Computed values

BiGaTa2Se8 (P2); PBE+D3(BJ); Ga-site bond length averaged over the 6 nearest neighbours 2.740 Å
Ti2HfCN2 (P3m1), +2.4% biaxial strain in the (0001) plane; PBEsol; density of states within about 0.2 eV of the Fermi energy 0.347 states/eV per atom; E(ε) − E(0) 20.03 meV/atom; mean in-plane stress σ_∥ (positive = tensile) 12.50 GPa
PtPdNi2Ge4 (Pm), -2.25% uniaxial strain along [010], other dimensions held; PBEsol; calculated energy gap 0.00 eV
Ga2NCl (P-6m2), at 4 GPa; rev-vdW-DF2; unit-cell parameter a 3.212 Å; unit cell dimension c 16.06 Å; density 4.372 g/cm^3; mean nearest-neighbour (NN) spacing 2.203 Å; shortest Cl–X distance (X in the first shell) 2.551 Å; distance from Cl to its farthest first-shell neighbor 2.551 Å
YSn3 (Fm-3m), at 3 GPa; PBEsol (remark: without LO-TO splitting); highest-frequency Γ mode without LO–TO splitting 120 1/cm
tetrataenite (NiFe), +1.6% uniaxial strain along [001]; r²SCAN+rVV10; magnetic moment per atom 1.75 μ_B/atom [measured: unstrained Fe0.5Ni0.5 (alloy, Fm-3m): saturation moment per atom 1.69 μB (experimental value quoted from Swartzendruber et al.)]
Sr2ZrPbO6 (P4/mmm); LDA; m_e* 0.32 mₑ
ordered InSe0.75S0.25 (Cm); PET-MAD-S 1.6+D3(BJ) (machine-learned potential); volume 28.5 Å^3/atom
ordered AlAs0.5P0.5 (R3m); MACE-MPA-0+D3(BJ) (machine-learned potential); volume 21.4 Å^3/atom
Li2PbPSb (P4mm); PET-MAD-S 1.6 (machine-learned potential) (remark: without LO-TO splitting); highest-frequency Γ mode without LO–TO splitting 404 1/cm
Al2Cu (Immm); PBEsol; density of states within about 0.2 eV of the Fermi energy 0.356 states/eV per atom
ordered InP0.5As0.5 (P3m1); LDA (remark: without LO-TO splitting); highest-frequency Γ mode without LO–TO splitting 311 1/cm